First-principles data

Crystal, Symmetry, Case, Method, Volume [Å³ per atom], experiment
KAuI2, P4/mbm, -, PBEsol, 39, -
tetragonal Na2LiPS4, I-42m, -, r2SCAN+rVV10, 19, -
LiBiTe2, R-3m, -, rev-vdW-DF2, 29, -
cubic BaAg6O8Cl, Fm-3m, -, r²SCAN, 16, -
cubic MnNi3N, Pm-3m, -, r²SCAN, 11, -
orthorhombic NH4OF5, Fmm2, -, rev-vdW-DF2, 12, -
tetragonal Y2MgHfSb2, P-4m2, -, r²SCAN, 25, -
orthorhombic Na4AsH, Cmc21, -, r²SCAN, 21, -
tetragonal strontium perrhenate, P4/nbm, -, r²SCAN, 21, -
Hg3SO4, P21/m, -, r2SCAN+rVV10, 19, -
tetragonal chromium monosulfide, P42/mmc, -, r²SCAN, 20, CrS (P63/mmc): volume 14.81 Å³/atom (diffraction)
GaAsBr, P63/mmc, -, r2SCAN+rVV10, 27, -
cubic PrCu2Ga, Fm-3m, -, r²SCAN, 18, -
HfOF2, R-3m, -, r²SCAN, 16, -
trigonal RuIrBeO, P3m1, -, r²SCAN, 10, -
monoclinic TiTaO4I, Pm, no spin, r2SCAN+rVV10, 16, -
CuInSi4As4, P2/c, -, HSE06, 22, -
monoclinic Sn2SiSe4, Pc, -, r2SCANh, 32, -
rhombohedral Li3Ca2MgAs3, R3m, -, r2SCAN+rVV10, 20, -
monoclinic B4P4N4Se3, Cm, -, r²SCAN, 22, -
tetragonal SrCdSbH, P4/nmm, -, r²SCAN, 23, -
Sc2Os3Si, P63/mmc, -, r²SCAN, 16, -
monoclinic Pb2Ge10Te11I2, Cm, -, r2SCAN+rVV10, 29, -
hexagonal SrAlGe, P-6m2, -, r²SCAN, 25, -